BiOF (space group R-3m) by PBEsol -> atomic volume 15 Å^3/atom; vs experiment: BiOF (P4/nmm): volume 14.57 Å³/atom (diffraction)
Ag2HgSiSe4 (space group Pmn21) by TASK -> computed E_g 1.0 eV
hexagonal BaCaAs2 (barium calcium arsenide) (space group P-6m2, hexagonal), under uniaxial strain of -2% in the [1-100] direction by LDA -> minimum optical phonon frequency ω_min at the Γ point (imaginary modes negative) 97.42 cm⁻¹
tetragonal Sr2CaInN (strontium calcium indium nitride) (space group P4/mmm, tetragonal) by MS-PBEl -> density of states within about 0.2 eV of the Fermi energy 0.852 states/eV per atom
orthorhombic Sc5InN6 (scandium indium nitride) (space group Pmmm, orthorhombic) by SevenNet-0 (machine-learned potential) -> Voigt–Reuss–Hill shear modulus 98.22 GPa, polycrystalline Young's modulus (Hill) 250.8 GPa, Poisson's ratio (Voigt–Reuss–Hill average) 0.277, polycrystalline longitudinal sound velocity 7.971 km s⁻¹, polycrystalline transverse sound velocity 4.429 km s⁻¹, Θ_D (elastic) 646.8 K
NbCoSi (space group F-43m), +3% uniaxial strain along [111] by BEEF-vdW -> atomic volume 15 Å^3/atom
trigonal HfN2O6F2 (space group P-3m1, trigonal) by SevenNet-l3i5+D3(BJ) (machine-learned potential) (remark: doubtful: it relaxed to a cell whose proportions differ from the given one's by over 8%) -> minimum optical phonon frequency ω_min at the Γ point (imaginary modes negative) -82.76 cm⁻¹
Sc2AlInO6 (space group P21/c) by N12 -> atomic volume 10 Å^3/atom
orthorhombic Fe-Ga compound FeGa (space group Cmcm, orthorhombic) by r²SCAN+rVV10 (remark: not the ground state) -> density of states within about 0.2 eV of the Fermi energy 0.428 states/eV per atom, ⟨v_F⟩ 4.839 10⁵ m/s, spin polarisation in the vicinity of the Fermi level -39.13 %, maximum local spin moment 2.529 μB
Hf8CN (space group Fm-3m) by HSE06 -> computed E_g 0.0 eV
tetragonal Na2MnGeS4 (space group I-4, tetragonal) by r2SCAN -> E_f -1.0 eV/atom
tetragonal NbTiGe (niobium titanium germanide) (space group I4/mmm, tetragonal) by r2SCAN -> atomic volume 16 Å^3/atom
zircon-type hafnium(IV) silicate, +2% biaxial strain parallel to (100), zero out-of-plane strain by HSE06+BSE -> excitation energy of the lowest-lying bright excitonic state 6.296 eV, index of refraction at 589 nm (excitons included) 2.031
trigonal Ba-Al-Zn-Ga compound BaAlZn2Ga2 (space group P-3m1, trigonal) by r2SCAN -> atomic volume 21 Å^3/atom
monoclinic barium metaniobate (space group C2/m, monoclinic) by rev-vdW-DF2 -> computed E_g 3.5 eV; vs experiment: BaNb2O6 (C2221): band gap 3.84 eV (powder, diffuse reflectance)
tetragonal Ta-Pd compound Ta2Pd (space group P4/nmm, tetragonal), under an applied pressure of 2 GPa by PBEsol -> minimum optical phonon frequency ω_min at the Γ point (imaginary modes negative) 83.22 cm⁻¹
inverse perovskite Sc3InN by HSE06 -> atomic volume 18 Å^3/atom; vs experiment: volume 17.60 Å³/atom (diffraction)
PNSe (space group I212121) by LDA (remark: without LO-TO splitting) -> ω_max(Γ) 1092 cm⁻¹
Ti3IrCuIn3 (space group P-6) by PET-MAD-S 1.6 (machine-learned potential) (remark: without LO-TO splitting) -> ω_max(Γ) 242 cm⁻¹
cubic Ca2Br3F (space group Pn-3m, cubic) by r²SCAN+D3(BJ)-ATM -> CBM effective mass 0.75 mₑ
ZnAl2HfO6 (space group R3) by r²SCAN+D3(BJ)-ATM -> minimum optical phonon frequency ω_min at the Γ point (imaginary modes negative) 133.6 cm⁻¹, average electronic part of the relative permittivity 3.828, n_∞ (orientational average) 1.957, optical birefringence (extraordinary minus ordinary) -0.064
NaLi2BiI6 (space group R3) by AM05 -> E_f -1.0 eV/atom
Hf2Si (space group I4/mcm) by PBEsol -> minimum optical phonon frequency ω_min at the Γ point (imaginary modes negative) 108.2 cm⁻¹
tetragonal Rh-Cu-Mg compound RhCu2Mg3 (space group P4/mmm, tetragonal) by optB88-vdW -> density of states within about 0.2 eV of the Fermi energy 0.335 states/eV per atom